Computed values

1. ScInN2 (R-3m), (10-10) facet, 3.8 Å film: HSE06 hybrid DFT theoretical band-gap energy 1.2 eV
2. Nb3AsP2 (Cm): WC mean density of states in a window of roughly ±0.4 eV centred on E_F 0.273 states/eV per atom
3. rutile-type SiO2, (1 1 0) facet, 8.9 Å film: GGA-PBEsol γ_surf 1.4 J m-2; vs experimental value: SiO2 (phase not stated): mean surface energy = 0.287 J/m² (surface free energy in vacuo)
4. TiTaSi4 (F222), neutral Ti vacancy, 36-atom cell: GGA-PBE mean outward displacement of first-shell atoms from the defect site -0.030 Å, maximum host-atom displacement 0.142 Å
5. 3R-WS2 (R3m), two-dimensional crystal, 1 layer: DFT-LDA theoretical band-gap energy 1.9 eV; vs experimental value: WS2 (R3m): optical gap = 1.95 eV (film, 1 layer, 295 K, micro-photoluminescence peak)
6. HfMoN2 (P-6m2), (11-20) facet, 4.4 Å film: GGA-PBEsol work function Φ 3.9 eV
7. zinc-blende AlAs, (1 1 0) facet, 6.0 Å film: DFT-LDA theoretical band-gap energy 0.3 eV; vs experimental value: bulk AlAs (F-43m): band gap = 2.15 eV (300 K)
8. Sn9Si3O16 (C222), neutral O vacancy (site 5 of 6), 28-atom cell, from the pure elements: SevenNet-l3i5 (machine-learned potential) energy of formation 3.4 eV
9. Mn3ZnS4 (Pm-3m): PET-OMat-S (machine-learned potential) G_H 41.48 GPa, modulus of elasticity (Hill average) 95.29 GPa, highest Gamma-point phonon wavenumber of the calculated cell 271.6 1/cm, E_mix (ref. MnS and ZnS, both Fm-3m) 6.507 meV/atom, ν_H 0.149, v_L (polycrystal) 4.771 km s⁻¹
10. TiNiGeSi (Pmn21), (1 0 0) facet, 7.7 Å film: MACE-MPA-0 (machine-learned potential) γ_surf 1.4 J m-2
11. Cu2TlS2 (I4/mmm): GGA-PBEsol mean density of states in a window of roughly ±0.2 eV centred on E_F 0.536 states/eV per atom
12. Li2CdPd (Fm-3m), neutral lithium monovacancy, 32-atom cell, from the pure elements: r2SCAN meta-GGA energy of formation 0.9 eV